## cubic BSb
r2SCAN+D3(BJ)-ATM results
mean clamped-ion dielectric constant: 10.74
polarization-averaged long-wavelength refractive index: 3.277
double refraction (n_e − n_o): 0.000

## AsTaO₄ [Cmmm, No. 65]
PBEsol results
remark: doubtful
mean clamped-ion dielectric constant: 9.744

## SnF2 [Fm-3m]
PBEsol results
mean clamped-ion dielectric constant: 3.858
polarization-averaged long-wavelength refractive index: 1.964
double refraction (n_e − n_o): 0.000

## Sc₂InN₃ [P3̄m1, No. 164], ε_[0001] = -1%, uniaxial
r2SCAN+D3(BJ) results
mean clamped-ion dielectric constant: 8.359
polarization-averaged long-wavelength refractive index: 2.891
double refraction (n_e − n_o): -0.068

## YSc₄InN₆ [Cm, No. 8], +1.2% [010]/[001] shear strain
PBEsol results
remark: doubtful
mean clamped-ion dielectric constant: 10.39
polarization-averaged long-wavelength refractive index: 3.224

## InGaAlN₃ [P3m1, No. 156]
r2SCAN results
remark: doubtful
mean clamped-ion dielectric constant: 5.721

## AlN [F-43m], +0.8% biaxial strain in the (110) plane
PBE+D3(BJ) results
mean clamped-ion dielectric constant: 4.608
polarization-averaged long-wavelength refractive index: 2.147
experiment: unstrained AlN (P63mc): refractive index = 2.15 (infrared); unstrained AlN (zinc blende, F-43m): electronic permittivity = 4.2

## stishovite (SiO₂) [P4₂/mnm, No. 136]
PBE+D3 results
mean clamped-ion dielectric constant: 3.448
experiment: SiO2 (phase not stated): electronic permittivity = 2.3 (square of refractive index)

## alpha-LiAlO2 [R-3m], +1.2% biaxial strain in the (0001) plane
LDA results
mean clamped-ion dielectric constant: 3.135
polarization-averaged long-wavelength refractive index: 1.770
double refraction (n_e − n_o): -0.065
experiment: unstrained LiAlO2 (phase not stated): refractive index = 1.624 (at 589 nm, in the basal plane)

## InAlN2 [P3m1]
PBEsol results
remark: doubtful
mean clamped-ion dielectric constant: 6.413

## ZnTe [F-43m], +1.5% biaxial strain in the (110) plane
PBE results
remark: doubtful
mean clamped-ion dielectric constant: 9.283
experiment: unstrained ZnTe (F-43m): electronic permittivity = 7.28

## MgCd₂ZnSe₄ [P3m1, No. 156]
PBEsol results
remark: doubtful
mean clamped-ion dielectric constant: 6.791
polarization-averaged long-wavelength refractive index: 2.606

## SrTiO₃ [Amm2, No. 38], ε_[100] = -0.8%, uniaxial
PBEsol results
remark: doubtful: the cell may not be fully relaxed
mean clamped-ion dielectric constant: 6.161
experiment: unstrained SrTiO3 (Pm-3m): electronic permittivity = 6.1 (refractive index squared)

## defect chalcopyrite CdGa₂S₄
r2SCAN results
mean clamped-ion dielectric constant: 5.382
polarization-averaged long-wavelength refractive index: 2.320
double refraction (n_e − n_o): 0.003
experiment: electronic permittivity = 6.2 (along c, 300 K), refractive index = 2.3 (single crystal, at 500 nm, in the basal plane)

## Ce₂TiO₆ [P3̄m1, No. 164]
PBEsol results
remark: doubtful
mean clamped-ion dielectric constant: 8.763
polarization-averaged long-wavelength refractive index: 2.960

## zinc-blende GaN, (001) biaxial strain, ε_∥ = +3%, ε_⊥ = 0
PBEsol results
remark: doubtful
mean clamped-ion dielectric constant: 6.443
experiment: unstrained GaN (zinc blende, F-43m): electronic permittivity = 5.35 (single crystal, 300 K)

## H₂CdO₂ [P3̄m1, No. 164], ε_[0001] = -1%, uniaxial
LDA results
mean clamped-ion dielectric constant: 3.730
polarization-averaged long-wavelength refractive index: 1.931
double refraction (n_e − n_o): -0.231
softest optical mode frequency at q = 0 (negative if unstable): 256.0 1/cm
experiment: unstrained H2CdO2 (P-3m1): refractive index = 1.7 (at 589 nm, along c)

## YGaN2 [P3m1], +2.4% biaxial strain in the (0001) plane
r2SCAN results
remark: doubtful
mean clamped-ion dielectric constant: 6.829

## ScInAl2N4 [P3m1]
LDA results
mean clamped-ion dielectric constant: 6.000
polarization-averaged long-wavelength refractive index: 2.450

## BaLiAgGeSe₄ [I4̄, No. 82], ε_[001] = +2%, uniaxial
PBEsol results
remark: doubtful
mean clamped-ion dielectric constant: 7.119
polarization-averaged long-wavelength refractive index: 2.668

## wurtzite CdS [P63mc]
PW91+U results
remark: doubtful
mean clamped-ion dielectric constant: 6.114
polarization-averaged long-wavelength refractive index: 2.473
experiment: electronic permittivity = 5.26, refractive index = 2.529 (wurtzite)

## Na2FI [R-3m]
r2SCAN results
mean clamped-ion dielectric constant: 2.797

## CdGeO₃ [R3̄c, No. 167], (0001) in-plane biaxial strain of -1%
PBEsol results
remark: doubtful
mean clamped-ion dielectric constant: 5.087
polarization-averaged long-wavelength refractive index: 2.255

## ZrSiC₂ [P6₃mc, No. 186]
PBEsol results
remark: doubtful
mean clamped-ion dielectric constant: 14.55
polarization-averaged long-wavelength refractive index: 3.815